DFT results

α-IrV, (100) slab, t_film = 5.8 Å / r2SCAN+SOC / WF: 4.6 eV
MgAl2O4 spinel [Fd-3m], Ni substituting for Mg, 1 in 8 / r2SCAN+rVV10 (remark: doubtful: it includes the strain energy of another functional's geometry) / energy of substitution: 5.0 eV
Ga2Mg5 [C2/c], (001) slab, t_film = 9.1 Å / LDA / calculated band gap: 0.0 eV
CoFe4Pt3 [P-1] / HSE12s / calculated band gap: 0.0 eV
Ru3Si2V [P4/mmm], (110) slab, t_film = 8.2 Å / rMS-RPBEl (remark: doubtful) / WF: 4.6 eV
CdNi4Yb [F-43m], Cu at the Ni position (Cu_Ni), on 1 of 16 sublattice sites / PBEsol / energy of substitution: 0.0 eV
Al2Ir3RhW2 [I4mm] / PET-MAD-S 1.6 (machine-learned potential) / ΔHf: -0.6 eV per atom
GdAlO3 [Imma], N substituting for O (5-fold site), 1 in 24 / vdW-DF2 / total magnetic moment per cell: 55 μB / largest local spin magnetic moment μ_spin: 6.759 μB
Cu2PdPt [Fm-3m] / EAM (force field) / min. optical phonon freq. at Γ (imag. as negative): 136.9 cm-1
TiNb2Mo [Fm-3m], (110) surface, 11.3 Å film / LDA (remark: doubtful: it includes the strain energy of another functional's geometry) / surface formation energy: 2.4 J/m2
As2In5P2Sb [Cm], (010) slab, t_film = 8.6 Å / mBEEF / conduction band minimum below the vacuum level: 4.1 eV
Cd2SeTe2Zn [Cmc21], (010) slab, t_film = 7.6 Å / PBEsol / surface formation energy: 0.3 J/m2
La6PtSe5 [C2/m], Zr substituting for La (site 1 of 2), 1 in 18 / PBEsol / electronic DOS in a window of about ±0.4 eV centered on the Fermi energy: 0.578 states/eV per atom
Ir4MnSi3Y2 [P-4m2] / BEEF-vdW (remark: not the ground state) / electronic DOS in a window of about ±0.4 eV centered on the Fermi energy: 0.587 states/eV per atom / spin polarization ratio near the Fermi energy: -10.94 % / largest local spin magnetic moment μ_spin: 3.097 μB
BaCdO7P2 [P-1], N at the O position (N_O) (site 2 of 7), on 1 of 28 sublattice sites / BEEF-vdW (remark: doubtful) / calculated largest energy gap near the Fermi level: 2.720 eV
n = 2 Ruddlesden–Popper O7Sr3Ti2, Br at the O position (Br_O) (site 2 of 3), on 1 of 14 sublattice sites / PBEsol / calculated largest energy gap near the Fermi level: 2.396 eV / calculated energy separation between the highest filled and lowest empty states: 0.000 eV; vs measured: undoped O7Sr3Ti2 (layered perovskite, I4/mmm): band gap = 3.2 eV
BiInPt5 [P4/mmm], neutral Pt antisite on the Bi site (Pt_Bi), 28 atoms per supercell / r2SCAN / electronic DOS in a window of about ±0.4 eV centered on the Fermi energy: 0.573 states/eV per atom
BaSiSnSrZn2 [P3m1], neutral Zn antisite on the Sn site (Zn_Sn), 24 atoms per supercell / r2SCAN+SOC / electronic DOS in a window of about ±0.4 eV centered on the Fermi energy: 0.344 states/eV per atom
rhombohedral Al4C3 [R-3m], Ir at the Al position (Ir_Al) (4-fold site), on 1 of 36 sublattice sites / PBEsol / calculated largest energy gap near the Fermi level: 0.674 eV / calculated energy separation between the highest filled and lowest empty states: 0.674 eV; vs measured: undoped Al4C3 (R-3m): band gap = 2.3 eV (single crystal, optical absorption)
Au2AgAl [P4/mmm], (110) surface, 4.4 Å film / HSE06 / calculated band gap: 0.0 eV
CsSe2TeTl [C2/m], (010) slab, t_film = 5.4 Å / r2SCAN+rVV10 / VBM depth below vacuum: 3.9 eV
Ag2AsSe4Sn [P1], neutral Ag vacancy (V_Ag) (site 1 of 2), 32-site supercell, all Δμ = 0 relative to the elemental phases / optB88-vdW (remark: doubtful: it includes the strain energy of another functional's geometry) / formation energy E_f: 0.8 eV
Al5Pt4Rh [P4/m], (110) slab, t_film = 14.3 Å / PBEsol / surface formation energy: 1.8 J/m2
CdMg5O6 [Cm] / r2SCAN / ΔHf: -2.6 eV per atom